| compound | space group | system | observed | functional | result |
|---|---|---|---|---|---|
| Sr2NiMoO6 | Fm-3m | +1% biaxial strain in the (001) plane | unstrained Sr2NiMoO6 (I4/m): ordered moment 1.92 μB (for Ni, 2 K, neutron powder diffraction) | DFT-PBEsol | highest spin magnetic moment among all atomic sites 1.556 μB; strain energy 1.814 meV/atom; mean in-plane stress σ$_∥$ (positive = tensile) 2.638 GPa |
| GdB6 | Pm-3m | - | ordered moment 6.9 μB (for Gd, by neutron diffraction) | WC | highest spin magnetic moment among all atomic sites 7.014 μB |